According to r2SCAN+U, Ba4Mo3O10 [I4/mmm, tetragonal] has a bulk modulus of 140 GPa.

At the Eliashberg theory (on r2SCAN's linear response, with PBEsol's spin-orbit correction) level, Sc3Bi2Te [C2/m] shows a Sommerfeld coefficient γ in r2SCAN, with any correction for spin-orbit coupling of 7.38 mJ/(mol K²), a superconducting temperature by anisotropic Eliashberg theory in r2SCAN, with any correction for spin-orbit coupling of 0.0 K, an electron-phonon coupling λ in r2SCAN, with any correction for spin-orbit coupling of 0.23, a superconducting temperature by isotropic Eliashberg theory in r2SCAN, with any correction for spin-orbit coupling of 0.0 K, a product of λ and the phonons' mean square energy of 76.3 meV² and a logarithmic mean energy of the phonons that couple in r2SCAN, with any correction for spin-orbit coupling of 15.5 meV.

At the r2SCAN level, Zr4Co2In3Sn2 [Pbam, orthorhombic] shows a largest atomic moment of 1.44 μB, a magnetisation of 0.00 T, a size of the spin polarisation at Fermi level of 0.00 % and a lead of parallel spins over the best other order of -80 meV per magnetic atom.

In experiments on SrCaPb (Pnma), the volume is 35.84 Å³/atom (diffraction). According to r2SCAN, SrCaPb [Pnma, orthorhombic] has a volume of 36 Å³/atom.

At the r2SCAN+rVV10 level, CdAl4As4Se [R3m, rhombohedral] shows a lattice thermal conductivity in its best direction at 300 K by the Boltzmann equation in r2SCAN of 20.38 W/(m K).

At the r2SCAN+U level, La2W2O9 [P21/c, monoclinic] shows a density of 7.57 g/cm³ and an energy above competing phases of -31 meV/atom.

At the r2SCAN level, Sr3LaSi8 [P-4m2, tetragonal] shows a least Grüneisen parameter of a zone-centre line above 50 cm⁻¹ of 0.57, a highest zone-centre line's Grüneisen parameter of 0.81, a highest zone-centre line's slope with pressure of 5.77 cm⁻¹ per GPa, a highest vibration at Γ, without the longitudinal shift of 446 cm⁻¹, a highest Raman-active line's slope with pressure of 5.77 cm⁻¹ per GPa and a bulk modulus under hydrostatic pressure of 63 GPa.

According to r2SCAN+rVV10, the (20-21) surface of LiI [P63mc] has a surface energy of 0.3 J/m2.